Calculated properties

Task: estimate the hybrid DFT (HSE06) result for Ti4GaSi (I422).
Answer: average DOS within approximately ±0.2 eV of the Fermi level 0.459 states/eV per atom, Voigt–Reuss–Hill shear modulus 99.46 GPa, Young's modulus E in the Hill approximation 242.5 GPa, C11 241.7 GPa, C12 106.0 GPa and C13 73.95 GPa

Task: estimate the DFT (PBEsol) result for Al2BP2As (I-4m2).
Answer: electron effective mass 0.31 m0

Q: What does DFT (PBEsol) give for trigonal CaZn7O8 (P3m1) (+0.75% (10-10) biaxial strain) (remark: without LO-TO splitting)?
A: The maximum zone-center phonon frequency (no LO-TO splitting) is 540 1/cm.

Q: What does DFT (PBEsol) give for monoclinic CuGaTeSe (Cc) (remark: doubtful: the gap is so narrow that the bands may be inverted)?
A: The harmonic average of the effective mass of holes over crystal directions is 0.091 m0.

Task: estimate the DFT (PBEsol) result for tetragonal BaLa2ZnSe5 (I4/mcm).
Answer: min. optical phonon freq. at Γ (imag. as negative) 55.17 1/cm

Q: What does hybrid DFT (HSE06) give for tetragonal LaCoCd5 (P4/mmm)?
A: The average volume per atom is 24.7 Å^3/atom.

Task: estimate the WC result for NiAs-type PtSn (+1.6% (11-20) biaxial strain).
Answer: min. optical phonon freq. at Γ (imag. as negative) 75.43 1/cm

Task: estimate the DFT (PBEsol) result for rhombohedral NaScSeTe (R3m) (remark: doubtful).
Answer: low-frequency dielectric constant 19.0

Task: estimate the DFT (r2SCAN) result for monoclinic Ga4SeS3Te2 (Cm).
Answer: low-frequency dielectric constant 8.5

Q: What does DFT (PBEsol) give for cubic Zn2Si (Fm-3m) (-1% (001) biaxial strain)?
A: The average volume per atom is 16.2 Å^3/atom.

Task: estimate the OFR2 result for MoP (P-6m2).
Answer: average volume per atom 14.3 Å^3/atom
Experimentally, MoP (P-6m2) has a volume of 14.35 Å³/atom (diffraction).

Q: What does PET-OMat-S (machine-learned potential) give for ZrAu4 (I4/m) (on the lattice of TiAu4) (remark: without LO-TO splitting)?
A: The maximum zone-center phonon frequency (no LO-TO splitting) is 184 1/cm.

Task: estimate the DFT (PBEsol) result for orthorhombic lithium metatitanate (Cmmm) (remark: without LO-TO splitting).
Answer: maximum zone-center phonon frequency (no LO-TO splitting) 650 1/cm

Q: What does hybrid DFT (HSE06) give for HfZrRu2Sb2 (P-4m2)?
A: The average DOS within approximately ±0.2 eV of the Fermi level is 1.009 states/eV per atom, the Voigt–Reuss–Hill shear modulus is 43.57 GPa, the Young's modulus E in the Hill approximation is 119.6 GPa, the C11 is 202.1 GPa, the C12 is 155.5 GPa and the C13 is 111.9 GPa.

Q: What does AM05 give for cubic distrontium germanide (Fm-3m) (-1.5% strain applied along the [111] axis)?
A: The calculated minimum direct band gap is 1.013 eV.

Q: What does hybrid DFT (HSE06) give for orthorhombic SrInAgSe3 (Cmcm) (same cell size and shape as SrYAgSe3)?
A: The calculated minimum direct band gap is 0.741 eV.

Q: What does SCAN give for ScPtPd2 (P4/mmm) (at 10 GPa)?
A: The average DOS within approximately ±0.2 eV of the Fermi level is 0.711 states/eV per atom and the average Fermi velocity is 3.840 10⁵ m/s.

Q: What does hybrid DFT (HSE06) give for trigonal Pb4Cd2Se5Te (P-3m1) (+0.75% (0001) biaxial strain)?
A: The calculated minimum direct band gap is 0.879 eV, the strain energy is 0.795 meV per atom and the direction-averaged in-plane stress σip (positive for tension) is 0.606 GPa.

Q: What does HSE06+BSE give for CaSc2SnO6 (R3)?
A: The refractive index at 589 nm including excitonic effects is 2.117.

Task: estimate the PBEsol+DMFT result for monoclinic Ta4NbW (C2/m).
Answer: largest screened d-shell local moment in the paramagnetic phase 0.109 μ_B, largest unscreened (instantaneous) d-shell local moment 1.727 μ_B and quasiparticle mass enhancement 1.024

Task: estimate the DFT (PBEsol) result for rhombohedral Ca2MgGa3 (R-3m) (same cell size and shape as Ca2MgAl3).
Answer: average DOS within approximately ±0.2 eV of the Fermi level 0.493 states/eV per atom, ħω_p (directional average) 6.209 eV, bare in-plane plasma frequency ωp,ab 6.811 eV, intraband plasma frequency ωp (E ∥ c) 4.781 eV, direction-averaged ρλ 11.21 10⁻¹⁶ Ω m² and basal-plane ρλ 9.980 10⁻¹⁶ Ω m²

Q: What does DFT (r2SCAN) give for Ba2NCl (R-3m)?
A: The a is 4.103 Å, the lattice parameter c is 22.88 Å, the theoretical density is 4.842 g/cm3 and the avg. NN distance rNN is 2.924 Å.

Task: estimate the SevenNet-l3i5 (machine-learned potential) result for orthorhombic vanadium disilicide (Fddd) (-1% (100) biaxial strain).
Answer: average volume per atom 12.6 Å^3/atom
Measurements on unstrained VSi2 (P6422) find a volume of 12.82 Å³/atom (diffraction).

Task: estimate the DFT (r2SCAN) result for WMoGe4 (Cmmm).
Answer: λe-ph 0.110 and electron mean free path at 300 K 21.80 nm

Q: What does DFT (LDA) give for infinite-layer LaNiO2 (-2.4% (001) biaxial strain)?
A: The magnetic moment is 0.00 μB/atom.

Q: What does DFT (r2SCAN) give for rhombohedral Ba2CoSi (R3m)?
A: The average volume per atom is 33.4 Å^3/atom.

Q: What does DFT (r2SCAN) give for rhombohedral LaRhNiZn (R3m)?
A: The ρph(300 K) in the ab plane is 30.40 μΩ cm, the c-axis electron-phonon resistivity at 300 K is 84.56 μΩ cm, the λe-ph is 0.652 and the electron mean free path at 300 K is 3.440 nm.

Q: What does hybrid DFT (HSE06) give for tetragonal ScCuOTe (P4/nmm)?
A: The calculated energy band gap is 1.30 eV.

Q: What does PET-OMat-S (machine-learned potential) give for cubic Zr2MoAu (Fm-3m) ((001) biaxial strain, ε∥ = +3%, ε⊥ = 0) (remark: without LO-TO splitting)?
A: The maximum zone-center phonon frequency (no LO-TO splitting) is 179 1/cm.

Q: What does r²SCAN+rVV10 give for hexagonal silicon carbide (P-6m2) (at 4 GPa)?
A: The average volume per atom is 12.7 Å^3/atom.
Measurements on SiC (R3m) at ambient pressure find a volume of 10.33 Å³/atom (diffraction).

Task: estimate the rVV10 result for TaWSe2Te2 (P3m1).
Answer: average volume per atom 24.8 Å^3/atom

Q: What does DFT (PBEsol) give for Ca2FeCo3Si2P2 (C2) (-2.4% biaxial strain in the (001) plane)?
A: The average DOS within approximately ±0.2 eV of the Fermi level is 0.496 states/eV per atom, the strain energy is 15.52 meV per atom and the direction-averaged in-plane stress σip (positive for tension) is -7.793 GPa.